Simulation summary

Measurements on CoV2O6 (C2/m) find an ordered moment of 4.77 μB (for Co, including a large orbital part, at 4 K, by neutron diffraction, on a powder) and a saturation moment per atom of 0.5 μB (powder, in a saturating field, 2 K, SQUID-VSM). r2SCAN meta-GGA gives alpha-CoV2O6 in C2/m a largest local moment of 2.48 μB, a spontaneous magnetization of 0.35 T and a FM stabilisation energy against the most favourable competing order of 1 meV per magnetic atom.
DFT (PBE) predicts that PrCr2Si2C in P4/mmm (remark: 4f moments left out) has a largest local moment of 0.73 μB, a spontaneous magnetization of 0.21 T, a magnitude of the spin polarisation of the Fermi-level density of states of 21 % and a FM stabilisation energy against the most favourable competing order of 1.3 meV per magnetic atom.
r²SCAN+rVV10 gives FeRhO3 in R-3 a largest local moment of 3.80 μB, a spontaneous magnetization of 0.00 T and a FM stabilisation energy against the most favourable competing order of -152.9 meV per magnetic atom.
r2SCAN meta-GGA predicts that TlNi2Se2 in I4/mmm has a largest local moment of 0.78 μB, a spontaneous magnetization of 0.00 T, a magnitude of the spin polarisation of the Fermi-level density of states of 0.0 % and a FM stabilisation energy against the most favourable competing order of -9 meV per magnetic atom.
DFT (PBE) gives KMnCrCl6 in R3 a largest local moment of 4.23 μB, a spontaneous magnetization of 0.41 T and a FM stabilisation energy against the most favourable competing order of 23 meV per magnetic atom.
r²SCAN+U gives CeNb2O6 in Pnma (remark: the magnetic order is undecided) a largest local moment of 0.96 μB, a spontaneous magnetization of 0.15 T and a magnitude of the spin polarisation of the Fermi-level density of states of 16 %.
DFT (PBE) gives chromium oxyhydroxide (CrO(OH)) in P2_13 a largest local moment of 2.38 μB, a spontaneous magnetization of 0.00 T and a FM stabilisation energy against the most favourable competing order of -1 meV per magnetic atom.
DFT (PBE) predicts that LuVGe in I4/mmm has a largest local moment of 0.73 μB, a spontaneous magnetization of 0.05 T and a magnitude of the spin polarisation of the Fermi-level density of states of 11 %.